| formula | symmetry | theory | result | measured |
|---|---|---|---|---|
| LiLaWH9 | P-6m2 | DFT-PBEsol | min. optical phonon freq. (Γ point) 92 cm-1; ω_max(Γ) without LO-TO splitting 1854 cm-1; frequency of H vibrating in phase with its periodic images 1164 cm-1 | - |
| PtTi2ScN | I4/mcm | r²SCAN+rVV10 | total solar absorptance of a smooth, flat surface 47 %; plasmonic figure of merit −ε′/ε″ at 633 nm 0.00; reflectance R at λ = 633 nm 58 % | - |
| ZrGeO4 | P-421m | DFT-PBE | atomic volume 11.4 Å^3/atom | ZrGeO4 (I41/a): volume = 10.41 Å³/atom (diffraction) |
| Ga4ZnV2 | P4/mbm | r²SCAN+rVV10 | spin polarization of the current (negative for minority spin) 0.0 %; √⟨v_F²⟩ 2.95 10⁵ m/s; minimum directional plasma frequency 1.44 eV; product of bulk resistivity and electron mean free path 68.9 10⁻¹⁶ Ω m²; ρλ along the best axis 58.3 10⁻¹⁶ Ω m²; resistivity–mean free path product along the least favorable axis 75.9 10⁻¹⁶ Ω m² | - |
| InLiRb2I6 | Fm-3m | r²SCAN+rVV10 | conduction-band effective mass 0.28 mₑ | - |
| BaSb2O4 | C2/m | r²SCAN, averaged at 300 K | average effective mass of holes 1.61 mₑ | - |
| ZnPtBa2P2 | P-6m2 | DFT-r2SCAN | magnetic moment per atom 0.06 Bohr magnetons per atom | - |
| AlPtCa | Pnma | r²SCAN, from the optical spectrum | plasma frequency of the Drude term 4.18 eV | - |